Computed values

[DFT-PBEsol] Sb2TeO6 [Ccce, orthorhombic]: volume per atom = 13.4 Å³/atom
[DFT-PBEsol] Ti2Mn2Ir2GaSi [C222, orthorhombic], up-up-down spin configuration: volume per atom = 12.9 Å³/atom
[HISS] BaAgAl2 [R-3m, rhombohedral]: volume per atom = 27.3 Å³/atom
[DFT-r2SCAN] CoAl3 [P6_3/mmc, hexagonal], +0.75% uniaxial strain parallel to [0001]: volume per atom = 13.8 Å³/atom
[DFT-r2SCAN] CuS (copper(II) sulfide) [P6_3mc, hexagonal]: volume per atom = 17.2 Å³/atom [observed: CuS (P63/mmc): volume 16.82 Å³/atom (55 K, diffraction)]
[MACE-MPA-0 (machine-learned potential)] BaTlO3 [Pm-3m, cubic]: volume per atom = 16.7 Å³/atom
[rigid-ion Morse (force field)] cubic calcium metasilicate perovskite, -1.5% uniaxial strain parallel to [001]: volume per atom = 9.6 Å³/atom [observed: unstrained CaSiO3 (P-1): volume 13.36 Å³/atom (diffraction)]
[DFT-r2SCAN] KLaTe4 [P4/nbm]: volume per atom = 36.6 Å³/atom
[MACE-MPA-0 (machine-learned potential)] V2MoAl [P4_2/mmc, tetragonal], -1% uniaxial strain parallel to [110]: volume per atom = 14.4 Å³/atom
[r2SCAN0] wurtzite magnesium telluride [P6_3mc, hexagonal], -1.5% uniaxial strain parallel to [11-20]: volume per atom = 33.1 Å³/atom [observed: unstrained MgTe (P63mc): volume 32.42 Å³/atom (diffraction)]
[DFT-HSE06] CaAl2SiO6 [Cc, monoclinic]: volume per atom = 10.6 Å³/atom
[DFT-HSE06] Na2CdBr4 [Cmmm, orthorhombic]: volume per atom = 30.1 Å³/atom
[DFT-r2SCAN] Ti6NiAl [Pm-3, cubic]: volume per atom = 15.7 Å³/atom
[DFT-PBEsol] Ta3SnC4 [Pm, monoclinic]: volume per atom = 13.5 Å³/atom
[DFT-r2SCAN] Ti3Sb [Pm-3n, cubic], biaxially strained by -0.8% in the (001) plane: volume per atom = 17.5 Å³/atom [observed: unstrained Ti3Sb (Pm-3n): volume 17.76 Å³/atom (diffraction)]
[HISS] PbRu2S6 [P-31m, trigonal], at a pressure of 2 GPa: volume per atom = 18.0 Å³/atom
[DFT-PBEsol] MoWCoNi2Si4 [C2, monoclinic], at a pressure of 4 GPa: volume per atom = 13.5 Å³/atom
[MACE-MPA-0 (machine-learned potential)] Na2NiO2 [Immm, orthorhombic], biaxially strained by -0.5% in the (100) plane: volume per atom = 13.3 Å³/atom [observed: unstrained Na2NiO2 (Cmc21): volume 11.84 Å³/atom (diffraction)]
[PET-MAD-S 1.6 (machine-learned potential)] BaAgPb6 [P4/mmm, tetragonal]: volume per atom = 33.9 Å³/atom
[r2SCAN+D3(BJ)] tetragonal CHN [I4mm, tetragonal], at a pressure of 2 GPa: volume per atom = 10.9 Å³/atom
[DFT-HSE06] SrCa2WN4 [Pmn21]: volume per atom = 17.6 Å³/atom [observed: SrCa2WN4 (Pbca): volume 16.82 Å³/atom (diffraction)]
[r2SCAN+rVV10] SnNb3Se6Te2 [P3m1, trigonal], at a pressure of 4.5 GPa: volume per atom = 22.2 Å³/atom
[MACE-MPA-0+D3(BJ) (machine-learned potential)] TeO3 (tellurium trioxide) [Ama2, orthorhombic]: volume per atom = 16.7 Å³/atom [observed: TeO3 (R-3c): volume 11.35 Å³/atom (diffraction)]
[DFT-r2SCAN] ZnHgSSe [P2/m]: volume per atom = 20.2 Å³/atom
[PET-OMat-S (machine-learned potential)] CaNi2Pd2Al6 [Amm2, orthorhombic]: volume per atom = 15.9 Å³/atom
[DFT-r2SCAN] OsIn2 [Fddd, orthorhombic]: volume per atom = 18.4 Å³/atom
[DFT (LDA)] TiPtS2Te2 [P2/m, monoclinic] (remark: doubtful: it relaxed to a cell whose proportions differ from the given one's by over 8%): volume per atom = 20.8 Å³/atom
[DFT-PBEsol] Mn3HgS4 [Pmm2, orthorhombic] (remark: not the ground state): volume per atom = 22.1 Å³/atom
[revTPSS] Nb3MoRu2 [P4/mmm, tetragonal], -1.5% uniaxial strain parallel to [001]: volume per atom = 15.8 Å³/atom
[MACE-MPA-0+D3(BJ) (machine-learned potential)] C4H20B4Cl2N2O6 [P-1, triclinic], at a pressure of 1 GPa: volume per atom = 9.4 Å³/atom
[r2SCAN+rVV10] GeSn4S7Se3 [P3m1, trigonal]: volume per atom = 23.3 Å³/atom
[GAM] Pd2NiSi2 [P3m1, trigonal] (remark: doubtful: it relaxed to a cell whose proportions differ from the given one's by over 8%): volume per atom = 15.5 Å³/atom